{"compound": "AuHgPb8", "space_group": "C222", "system": "fixed AuHgSn8 cell", "method": "GGA-PBEsol", "remark": "doubtful", "density of states at the Fermi level [states/eV per atom]": 0.332}
{"compound": "monoclinic NaOH", "system": "(001) in-plane biaxial strain of +2%, no out-of-plane cell relaxation", "method": "GGA-PBEsol", "energy relative to the unstrained cell [meV/atom]": 2.176, "mean in-plane stress, positive in tension [GPa]": 1.987}
{"compound": "AgInAsCl", "space_group": "P3m1", "system": "+2% biaxial strain in the (0001) plane", "method": "LDA", "volume [Å³ per atom]": 27.1}
{"compound": "tetradymite-type Sb2SeTe2", "system": "[0001] axis strained uniaxially by +1.2%", "method": "LDA", "remark": "without LO-TO splitting", "highest zone-center phonon [cm⁻¹]": 182, "measured": "unstrained Sb2SeTe2 (rhombohedral tetradymite-type, R-3m): highest zone-centre phonon 168 cm⁻¹ (300 K, polarised micro-Raman)"}
{"compound": "MgZn2Se3", "space_group": "Imm2", "method": "SevenNet-l3i5 (machine-learned potential)", "volume [Å³ per atom]": 24.8}
{"compound": "Zr5Te2Se2", "space_group": "C2/m", "method": "LDA", "lattice constant a [Å]": 14.68, "lattice constant b [Å]": 3.693, "lattice constant c [Å]": 10.09, "density [g/cm³]": 7.207, "mean distance to the nearest neighbour [Å]": 2.771, "β of the conventional cell [°]": 132.9}
{"compound": "ilmenite-type MnNiO3", "space_group": "R-3", "system": "-2.4% biaxial strain parallel to (11-20)", "method": "r²SCAN", "largest spin moment on one atom [μB]": 2.668, "measured": "unstrained MnNiO3 (R-3): ordered moment 2.2 μB (for Mn, neutron diffraction)"}
{"compound": "Pd4GeSi3", "space_group": "Pm", "method": "PET-OMat-S (machine-learned potential)", "remark": "without LO-TO splitting", "highest zone-center phonon [cm⁻¹]": 351}
{"compound": "ZnSiN2", "space_group": "P21/c", "system": "at 5 GPa", "method": "LDA", "calculated band gap [eV]": 3.79}
{"compound": "In2GaAlO6", "space_group": "P-6m2", "method": "r²SCAN", "volume [Å³ per atom]": 11.2}
{"compound": "Al4PAs2Sb", "space_group": "Pmm2", "method": "r²SCAN", "lowest optical phonon at the zone centre (negative if imaginary) [cm⁻¹]": 75.32}
{"compound": "Ba3In2O5F2", "space_group": "I4/mmm", "method": "GGA-PBEsol", "density [g/cm³]": 6.387, "mean distance to the nearest neighbour [Å]": 2.335, "lattice constant a [Å]": 4.186, "lattice constant c [Å]": 22.54, "mean distance from the F site to its 14 nearest neighbours [Å]": 3.144, "measured": "a = 4.18, c = 22.82 Å (joint powder X-ray and neutron refinement)"}
{"compound": "Na2Be2AsSb", "space_group": "P-6m2", "method": "PET-MAD-S 1.6 (machine-learned potential)", "bulk modulus [GPa]": 38}
{"compound": "BaPb2Sn3O9", "space_group": "P4/mmm", "system": "+2% biaxial strain in the (001) plane", "method": "GGA-PBEsol", "remark": "doubtful: the gap is so narrow that the bands may be inverted", "hole mass (harmonic mean over directions) [m_e]": 1.275}
{"compound": "HfZrV2Si4", "space_group": "Pmm2", "method": "r²SCAN", "formation energy [eV per atom]": -0.45}
{"compound": "tetragonal PbTiO3", "system": "-3.6% biaxial strain parallel to (110)", "method": "HSE", "calculated band gap [eV]": 2.93}